DFT results

PBEsol+DMFT gives an As dopant on a N site (As_{N}) in Co3 N1 (space group P6322, hexagonal) (x_As = 16.7%) a max. long-lived d moment (PM state) of 0.570 μB and a max. instantaneous d moment of 1.570 μB.

PBEsol gives As2 Ir2 Sr1 (space group I4/mmm, tetragonal) a min. optical phonon freq. at Γ (imag. as negative) of 89.69 cm^-1.

AM05 predicts that As3 Co2 Fe2 P1 Pd4 (space group Fmm2, orthorhombic) has an electronic DOS in a window of about ±0.4 eV centered on the Fermi energy of 0.830 states/eV per atom.

r2SCAN gives Ti2 W3 (space group R-3m, rhombohedral) an average volume per atom of 16.0 Å^3/atom.

HSE06 gives N substituting for O (next to 4 La) in La2Ir2O7 (space group Fd-3m) (1 in 28) an electronic DOS in a window of about ±0.4 eV centered on the Fermi energy of 0.295 states/eV per atom.

r2SCAN predicts that Al1 In2 N2 P1 (space group Pm, monoclinic) has an electronic DOS in a window of about ±0.4 eV centered on the Fermi energy of 0.048 states/eV per atom.

PBEsol predicts that a Be dopant on a Sn site (Be_{Sn}) in Ca2 O4 Sn1 (space group Pbam, orthorhombic) (1 of 4 replaced) has a calculated gap between the highest occupied and lowest unoccupied levels of 0.077 eV.

rSCAN gives a N dopant on an O site (N_{O}) (4-fold site) in O4 Si1 Zn2 (space group P-3m1, trigonal) (x_N = 12.5%) a M_tot per cell of 1 μB and a largest local spin magnetic moment μ_spin of 0.418 μB.

HSE06 gives the Al1 Co1 Cu1(100) surface (space group P21/m, monoclinic) (11.5 Å thick) a magnetization M of 0.59 μB/atom.

HSE06 gives In1 Nb1 Rh2 V1 (space group I4mm, tetragonal) (remark: doubtful: the average over energy may be far from the value at the Fermi level itself, and can even change the other way) an electronic DOS in a window of about ±0.4 eV centered on the Fermi energy of 0.448 states/eV per atom.

r2SCAN+D3(BJ)-ATM predicts that a Ga dopant on a Mo site (Ga_{Mo}) in Mo2 Se8 Ta1 W1 (space group Imm2, orthorhombic) (1 of 4 replaced) has a substitutional energy of 3.80 eV.

PET-OMat-S (machine-learned potential) predicts that Ag3 As1 S4 (space group Pmn21, orthorhombic) has an average volume per atom of 23.2 Å^3/atom. In the lab, it shows a volume of 22.33 Å³/atom (diffraction).